1. BiPt₆Sc (P4/mmm, No. 123): SevenNet-l3i5 (machine-learned potential) lowest optical phonon frequency at Γ (imaginary shown as negative) 55.58 cm-1
2. LaFe4Al8 (I4/mmm), at 5 GPa: DFT (r2SCAN) polycrystalline shear wave velocity 4.264 km/s, elastic Debye temperature θD 574.6 K
3. C₇H₉NO₂S (P1, No. 1), (100) biaxial strain, ε∥ = +1.5%, ε⊥ = 0: HSE06+D3(BJ) calculated smallest valence-to-conduction band gap at the same k-point 5.189 eV
4. GaLiPdPt (P4mm, No. 99): DFT (r2SCAN) average DOS within approximately ±0.2 eV of the Fermi level 0.264 states/eV per atom, Fermi velocity averaged over the Fermi surface 7.296 10⁵ m/s
5. Bi₃Pd₈SbSr₄ (Fmm2, No. 42), +1.5% (010) biaxial strain: r2SCAN-L calculated energy gap 0.00 eV
6. SiC (P3m1), +2% biaxial strain in the (11-20) plane, other dimensions held: DFT (PBEsol) calculated energy gap 1.49 eV [experiment: unstrained SiC (6H, P63mc): band gap 2.9 eV (298 K)]
7. Ta₄TiW₅ (P4/mmm, No. 123): DFT (PBEsol) (remark: doubtful: two programs disagree under PBEsol) refractive index at a wavelength of 589 nm 2.908, optical extinction coefficient at a wavelength of 589 nm 2.980, optical extinction coefficient at a wavelength of 193 nm 3.344
8. La₂Mg (I4/mmm, No. 139): BEEF-vdW average DOS within approximately ±0.2 eV of the Fermi level 1.419 states/eV per atom, Fermi velocity averaged over the Fermi surface 2.815 10⁵ m/s
9. MoSSe₃W (C2/m, No. 12): GFN1-xTB (tight binding) me* 0.90 m_e
10. BiMoN₃ (Ama2, No. 40), uniaxially strained by +2% along [100]: DFT (r2SCAN) me* 0.39 m_e
11. Co₈TiY₃ (R3m, No. 160): DFT (PBEsol) (remark: doubtful: the average over energy may be far from the value at the Fermi level itself, and can even change the other way) average DOS within approximately ±0.4 eV of the Fermi level 1.277 states/eV per atom
12. Ag4Al3GaTe8 (Cm), -1.5% uniaxial strain along [001]: SevenNet-l3i5 (machine-learned potential) volume per atom 31.7 Å³ per atom
13. AlAs₃BIn (Pm, No. 6), Pm site ordering, fraction of unlike pairs = 56%: GAM (remark: doubtful: it includes the strain energy of another functional's geometry) energy measured from that of the P3m1 ordering with an unlike-pair fraction of 33% -50.38 meV atom⁻¹
14. CSe₂ (Pnma, No. 62): BEEF-vdW volume per atom 37.5 Å³ per atom
15. RbCuMnTe2 (I-4m2): HSE12 net spin moment 1.00 μ_B/atom
16. ordered Ta₀.₅Nb₀.₅C (P6̄m2, No. 187), pressurized to 5 GPa: revTPSS average DOS within approximately ±0.2 eV of the Fermi level 0.407 states/eV per atom, Fermi velocity averaged over the Fermi surface 4.413 10⁵ m/s
17. Mo₂Se₆W (P6̄m2, No. 187), +3% (0001) biaxial strain: GFN1-xTB (tight binding) (remark: doubtful: it relaxed to a cell whose proportions differ from the given one's by over 8%) me* 0.98 m_e
18. SSb₄Se₃Te₂ (R3m, No. 160), -1% (0001) biaxial strain: HSE06+D3 me* 0.18 m_e
19. Cu₃Sb (Pm3̄m, No. 221): PET-OMat-S (machine-learned potential) polycrystalline shear modulus in the Voigt-Reuss-Hill approximation 16.26 GPa, isotropic Young's modulus in the Voigt–Reuss–Hill (VRH) scheme 46.61 GPa, c11 151.9 GPa, c12 97.78 GPa, c44 11.42 GPa, VRH Poisson's ratio 0.433
20. As₂GeZn (Fdd2, No. 43), cell parameters taken from CdGeAs₂: DFT (PBEsol) calculated energy gap 0.00 eV [experiment: unstrained As2GeZn (I-42d): band gap 1.15 eV]
21. CoNi (R3̄m, No. 166): WC (remark: doubtful: it includes the strain energy of another functional's geometry) relative total energy (P4/mmm phase taken as zero) 4.31 meV atom⁻¹
22. MnPdPt2Ni2 (P2/m): PET-OMat-S (machine-learned potential) elastic Debye temperature θD 298.8 K
23. AlBiO₃ (R3̄c, No. 167): DFT (r2SCAN) calculated smallest valence-to-conduction band gap at the same k-point 3.117 eV
24. Sn3Mg2Se2Te3 (Immm), +1.5% biaxial strain in the (001) plane, other dimensions held: DFT (r2SCAN) calculated energy gap 0.61 eV
25. Ni2AuIn2 (P3m1), at 4 GPa: DFT (r2SCAN) volumetric change -2.949 %
26. In5GaAlAs7 (R3m): hybrid DFT (HSE06) calculated energy gap 0.00 eV
27. Ge4SSe2Te (P4/mmm): DFT (PBEsol) c44 19.78 GPa, VRH Poisson's ratio 0.239, longitudinal acoustic velocity (polycrystalline average) 4.527 km/s, polycrystalline shear wave velocity 2.650 km/s, elastic Debye temperature θD 312.0 K
28. CaLaZn (I4mm): MACE-MPA-0 (machine-learned potential) volume per atom 31.0 Å³ per atom
29. CrInO₂ (C2/m, No. 12), +1.5% (010) biaxial strain: hybrid DFT (HSE06) net spin moment 0.00 μ_B/atom
30. Cu3Sn2Sb (P4/mmm): DFT (PBEsol) (remark: doubtful) refractive index at a wavelength of 589 nm 1.868
31. Hg2Zn5S4Se3 (R3m): DFT (r2SCAN) calculated smallest valence-to-conduction band gap at the same k-point 0.259 eV
32. CdO₆Pb₂Se (Fm3̄m, No. 225): SevenNet-0 (machine-learned potential) volume per atom 13.6 Å³ per atom